Compound, Symmetry, System, measured, Functional, Remark, Result
FrCsPtH2, No. 129, periodic 4/4 multilayer, -, DFT (PBEsol), -, mean atomic volume 25.4 A^3/atom
Hf4GaSn, No. 124, periodic 1/1 multilayer, -, rVV10, -, calculated band gap 0.00 eV
AgAu, P4/mmm, 3 + 3 superlattice, -, DFT (LDA), -, mean atomic volume 16.6 A^3/atom
Mn2FeAl, No. 123, -, -, DFT (PBEsol), -, C13 164.2 GPa; C33 210.9 GPa; C44 180.4 GPa; highest Gamma-point phonon wavenumber of the calculated cell 409.3 cm⁻¹; largest local magnetic moment (spin contribution) 1.825 μ_B; Poisson's ratio (Voigt–Reuss–Hill average) 0.276
NbVFe, No. 123, periodic 1/1 multilayer, -, DFT (r2SCAN), doubtful, Poisson's ratio (Voigt–Reuss–Hill average) 0.292; longitudinal sound velocity vl (polycrystalline) 5.861 km s⁻¹; transverse acoustic velocity vT in polycrystalline form 3.177 km s⁻¹; elastic Debye temperature θD 432.9 K
ordered Ti3Ta0.5Nb0.5, No. 25, periodic 1/1 multilayer, -, LAK, -, average DOS within approximately ±0.4 eV of the Fermi level 1.135 states/eV per atom
InBiTeSe, No. 156, periodic 3/3 multilayer, -, DFT (r2SCAN), -, E_form -0.35 eV atom⁻¹
ordered ZnSe0.5S0.5, No. 115, periodic 4/4 multilayer, -, DFT (LDA), -, calculated band gap 1.21 eV
HfPd2Cu, No. 123, -, -, DFT (LDA), doubtful: it includes the strain energy of another functional's geometry, E_form -0.50 eV atom⁻¹
Ag2Au, No. 164, -, -, DFT (LDA), -, calculated band gap 0.00 eV
HfAuGa, F-43m, -, -, DFT (LDA), -, electron effective mass 0.38 m0
FePdNi4, No. 164, periodic 1/1 multilayer, -, EAM (force field), -, C44 51.20 GPa; Poisson's ratio (Voigt–Reuss–Hill average) 0.329; longitudinal sound velocity vl (polycrystalline) 4.979 km s⁻¹; transverse acoustic velocity vT in polycrystalline form 2.512 km s⁻¹; elastic Debye temperature θD 367.9 K
InP, No. 136, -, InP (F-43m): volume = 25.41 Å³/atom (diffraction), GFN1-xTB (tight binding), -, mean atomic volume 28.3 A^3/atom
K2BiSbS2Te2, P21/m, 2 + 2 superlattice, -, DFT (r2SCAN), -, electron effective mass 0.21 m0
SmScAs2, No. 166, -, -, DFT (PBEsol), -, magnetic moment 1.31 Bohr magnetons per atom
NaSrHgBi, No. 216, -, -, HSEsol, -, calculated band gap 0.56 eV
TiVB2, Pmc21, 1 + 1 superlattice, -, DFT (PBEsol), -, mean atomic volume 9.6 A^3/atom
davemaoite (CaSiO3), No. 221, -, -, SCAN, -, hole effective mass (harmonic mean over directions) 0.881 m0
rhombohedral KNbO3, R3m, -, -, DFT (r2SCAN), doubtful, hole effective mass (harmonic mean over directions) 1.691 m0
TaFe2Ni2Zn, P-4m2, 2 + 2 superlattice, -, mBEEF, -, average DOS within approximately ±0.4 eV of the Fermi level 0.766 states/eV per atom; spin polarization near the Fermi level -23.93 %; largest local magnetic moment (spin contribution) 2.183 μ_B
Ag3Pt, No. 221, -, -, DFT (LDA), doubtful: it includes the strain energy of another functional's geometry, E_form 0.05 eV atom⁻¹
BaNiS3, No. 194, -, -, DFT (LDA), doubtful: it includes the strain energy of another functional's geometry, E_form -1.07 eV atom⁻¹
NiAs-type AlP, No. 194, -, -, LAK, -, average DOS within approximately ±0.4 eV of the Fermi level 0.118 states/eV per atom
hexagonal MoP, -, -, "a = 3.222, c = 3.191 Å (hexagonal), density = 7.5 g/cm³", DFT (r2SCAN), -, length of lattice vector a 3.236 angstrom; unit cell dimension c 3.182 angstrom; ρ_calc 7.304 g/cm³; mean nearest-neighbour (NN) spacing 2.454 angstrom; average distance between P and its 6 nearest neighbours 2.454 angstrom